Calculated properties

Ag2HgGeSe4 (I-42m, No. 121) by HSE12 → computed band gap 0.85 eV
MoNi (Pmma, No. 51) by HISS → computed band gap 0.00 eV
Li2MnSnSe4 (I-4, No. 82), (001) in-plane biaxial strain of -1.5% by RS-DDH → computed band gap 2.64 eV [measured: unstrained Li2MnSnSe4 (orthorhombic): band gap 2.03 eV]
TiAl2 (P6_222, No. 180) by PBEsol+DMFT → computed band gap 0.00 eV
Cu2GaAlO4 (P-3m1, No. 164), under 4 GPa pressure by rMGGAC (remark: doubtful: the run may have ended in a false, metastable or unconverged electronic or spin state) → computed band gap 1.86 eV [measured: CuAl0.5Ga0.5O2 (alloy, R-3m) at ambient pressure: band gap 2.84 eV (optical absorption)]
ilmenite-type ZnTiO3 (R-3) by HISS → computed band gap 5.53 eV [measured: band gap 3.06 eV]
Fe4Ga3Ge (P4/mmm, No. 123) by PBEsol+DMFT → computed band gap 0.00 eV
Cs2Na2Mg4SbAs3 (I4mm), -1.2% biaxial strain in the (001) plane by B1WC → computed band gap 1.57 eV
WHf3Se8 (P-6m2, No. 187) by r2SCAN-L → computed band gap 0.00 eV
La2Cu4ZnHg3 (C222, No. 21) by r2SCAN → computed band gap 0.00 eV
aluminium thiophosphate (I-4, No. 82), (001) in-plane biaxial strain of -2% by r2SCAN → computed band gap 2.73 eV
CsIrS2 (R-3m) by MGGAC → computed band gap 1.98 eV
CaCdV2O7 (C2, No. 5) by GW (G₀W₀@PBEsol) → computed band gap 5.01 eV
Hg3SSe2 (P3m1) by SCAN → computed band gap 0.00 eV
ZnInAlS4 (I-4, No. 82), (100) in-plane biaxial strain of -1.5% by DD-RSH-CAM → computed band gap 3.88 eV
Zn2Si2P3Sb (C2), on the lattice of Cd2Si2P3Sb by PBEsol → computed band gap 0.67 eV
MgY2Sc (P4/mmm, No. 123) by HSE06 → computed band gap 0.00 eV
CaCoAgGe2 (F222, No. 22) by HSE06 → computed band gap 0.00 eV
CsNaSn2O3 (C2, No. 5) by LDA → computed band gap 1.72 eV
Hg4SSeTe2 (R3m, No. 160) by HISS → computed band gap 0.00 eV
TaNbW6 (P4/mmm, No. 123) by WC+SOC → computed band gap 0.00 eV
In3PAs2 (I-4m2, No. 119) by r2SCAN → computed band gap 0.37 eV [measured: In3PAs2 (alloy, F-43m): band gap 0.7 eV (0 K, transmission edge and photoluminescence)]
full-Heusler FeCo2Ge, +2.4% [110] uniaxial strain, lateral dimensions fixed by LAK → computed band gap 0.00 eV
tellurium (P3_121, No. 152), +1% [0001] uniaxial strain, lateral dimensions fixed by HSE06 → computed band gap 0.94 eV [measured: unstrained Te (P3221): band gap 0.33 eV]
AgNCO (Cmcm, No. 63), +1.6% biaxial strain parallel to (010), zero out-of-plane strain by r2SCAN+D3(BJ) → computed band gap 2.36 eV [measured: unstrained AgNCO (Cmcm): optical gap 4.0 eV (optical)]
Ca2La2Ru (P4/mmm, No. 123) by vdW-DF-C09 → computed band gap 0.00 eV
Ga2SbBi (I-42d) by PBEsol → computed band gap 0.00 eV
Mg2ZrN2 (P-3m1, No. 164), uniaxially strained by -2% along [0001] by HSE06 → computed band gap 0.00 eV
HfZrCo2Zn (C2, No. 5) by HSE06 → computed band gap 0.00 eV
YBiO4 (P2/c, No. 13) by LDA → computed band gap 0.73 eV
CrB-type molybdenum monoboride, +1.6% biaxial strain parallel to (001), zero out-of-plane strain by PBEsol → computed band gap 0.00 eV [measured: unstrained MoB (β, Cmcm): band gap 0 eV (metallic, no gap)]
LaAlTe2 (Pm, No. 6) by SCAN0 → computed band gap 1.37 eV